{"formula": "Li₃Mg₂Ni₂RuO₈", "sg": "Cmm2", "xc": "LDA+U, by the generalised Bloch theorem", "remark": "with a gain too small to trust", "spin-spiral period from the generalized Bloch theorem [Å]": 10}
{"formula": "Mo₃Bi", "sg": "I4/mmm", "xc": "r²SCAN+rVV10", "mean atomic volume [Å3/atom]": 19.7}
{"formula": "PbF₂ (lead(II) fluoride)", "sg": "P6₃/mmc", "xc": "r²SCAN", "mass per unit volume [g cm⁻³]": 9.13, "energy above the lowest-energy combination of other phases [meV per atom]": 108, "cohesive energy per atom [eV atom⁻¹]": 3.97, "lab value": "PbF2 (phase not stated): density = 8.44 g/cm³ (298 K), cohesive energy = 244.2 kcal/mol"}
{"formula": "Ti₃V₁₀O₁₆", "sg": "Pm-3n", "xc": "r²SCAN+U", "magnetization allowing for noncollinear spins [T]": 0.00}
{"formula": "MgMnFeS₃", "sg": "P4/nmm", "xc": "r²SCAN+rVV10", "mean atomic volume [Å3/atom]": 17.5}
{"formula": "Ca₂NiSi₃", "sg": "Fmmm", "xc": "r²SCAN", "formation energy [eV atom⁻¹]": -0.60}
{"formula": "La2Th2Pu", "sg": "I4/mmm", "xc": "r²SCAN+rVV10", "formation energy [eV atom⁻¹]": -0.01}
{"formula": "BiMoO₃", "sg": "R3c", "xc": "r²SCAN+U", "largest altermagnetic splitting between spin-up and spin-down bands [eV]": 0.23, "mean altermagnetic band splitting [eV]": 0.048, "energy of the lowest non-altermagnetic order relative to the lowest altermagnetic order [meV per magnetic atom]": 2.2}
{"formula": "NiGaS₂", "sg": "I2₁2₁2₁", "xc": "r²SCAN+rVV10", "max. atomic moment [μB]": 0.87, "μ_0M_s [T]": 0.16, "spin polarization ratio at the Fermi energy (absolute value) [%]": 100, "FM stabilisation energy against the most favourable competing order [meV per magnetic atom]": 4}
{"formula": "PbNiO₃ (lead nickelate)", "sg": "R-3", "case": "start: HSE06", "xc": "DFT (HSE06)", "HSE06 generalized Kohn–Sham gap underlying the G₀W₀ calculation [eV]": 1.16}
{"formula": "C2SO4F4", "sg": "P21/c", "case": "(101) surface", "xc": "r²SCAN+rVV10", "surface energy per unit area [J/m^2]": 0.12}
{"formula": "Pt2Ga2Te5", "sg": "P3m1", "xc": "r²SCAN+rVV10", "net magnetization [μ_B/atom]": 0.00}
{"formula": "Sc₂Co₃Si", "sg": "P6₃/mmc", "case": "(10-13) slab, spin-paired calculation", "xc": "PBEsol", "surface energy per unit area [J/m^2]": 2.25}
{"formula": "ThC (thorium monocarbide)", "sg": "P3m1", "xc": "r²SCAN", "calculated band gap [eV]": 0.00, "lab value": "ThC (Fm-3m): band gap = 0 eV (a metal, no gap)"}
{"formula": "BaMg₃O₄", "sg": "P4/nmm", "xc": "r²SCAN", "net magnetization [μ_B/atom]": 0.00}
{"formula": "Na(H₂S)(SeH)", "sg": "C2/m", "xc": "diffusion Monte Carlo on cohesion (with LDA's fixed nodes)", "E_coh (DMC) [eV atom⁻¹]": 2.70}
{"formula": "Ti₃W₄B₈", "sg": "P4₂mc", "xc": "PBEsol", "mean atomic volume [Å3/atom]": 9.8}
{"formula": "LiCu₃O₄", "sg": "C2/m", "xc": "r²SCAN+U", "largest altermagnetic splitting between spin-up and spin-down bands [eV]": 0.47, "mean altermagnetic band splitting [eV]": 0.068, "energy of the lowest non-altermagnetic order relative to the lowest altermagnetic order [meV per magnetic atom]": 0.0}
{"formula": "Sr₃ZrSe₅", "sg": "P2₁/c", "xc": "r²SCAN", "formation energy [eV atom⁻¹]": -2.00}
{"formula": "rock-salt barium sulphide", "sg": "Fm-3m", "xc": "HSE06", "calculated band gap [eV]": 3.12, "lab value": "band gap = 3.78 eV (rock salt, indirect)"}
{"formula": "Cs₂KAgF₆", "sg": "Fm-3m", "xc": "r²SCAN", "max. atomic moment [μB]": 0.96, "μ_0M_s [T]": 0.00, "FM stabilisation energy against the most favourable competing order [meV per magnetic atom]": -3}
{"formula": "SrLaFeReO₆", "sg": "P4/mmm", "xc": "r²SCAN+U", "bulk modulus B_0 [GPa]": 187}
{"formula": "MgB₄O₇ (magnesium tetraborate)", "sg": "Iba2", "xc": "G0W0 with the Bethe-Salpeter equation (from r²SCAN)", "calculated G0W0+BSE optical gap [eV]": 8.06, "lowest direct exciton energy (G0W0+BSE) [eV]": 8.06, "calculated excitonic binding energy entering the optical bandgap [eV]": 0.95}
{"formula": "Rh₂WO₆", "sg": "P-31m", "xc": "r²SCANh", "formation energy [eV atom⁻¹]": -1.49}
{"formula": "Ni₃Fe₅AlCr₃O₁₅N", "sg": "Cm", "xc": "r²SCAN", "net magnetization [μ_B/atom]": 0.36}
{"formula": "Ni₅Si₃", "sg": "P6₃/mcm", "xc": "r²SCAN", "net magnetization [μ_B/atom]": 0.00}
{"formula": "dolomite-type barium titanium borate", "xc": "r²SCAN+rVV10", "mean atomic volume [Å3/atom]": 11.8, "lab value": "volume = 11.92 Å³/atom (diffraction)"}
{"formula": "Ba₃Zn₂O₅", "sg": "Ccce", "xc": "r²SCAN", "mass per unit volume [g cm⁻³]": 5.94, "energy above the lowest-energy combination of other phases [meV per atom]": 26, "cohesive energy per atom [eV atom⁻¹]": 4.68}
{"formula": "Co6Ni2B", "sg": "P4/mmm", "xc": "r²SCAN", "net magnetization [μ_B/atom]": 1.25}
{"formula": "V₂MoO₆", "sg": "P2₁/c", "xc": "a test of r²SCAN+U's magnetic order (no splitting calculated)", "remark": "not an altermagnet", "HSE06 mean altermagnetic band splitting [eV]": 0.000}
{"formula": "Fe₇SiO₁₂", "sg": "Fdd2", "xc": "r²SCAN+U", "formation energy [eV atom⁻¹]": -1.82}
{"formula": "SrSnSe₂", "sg": "P4/mmm", "xc": "r²SCAN+rVV10", "net magnetization [μ_B/atom]": 0.00}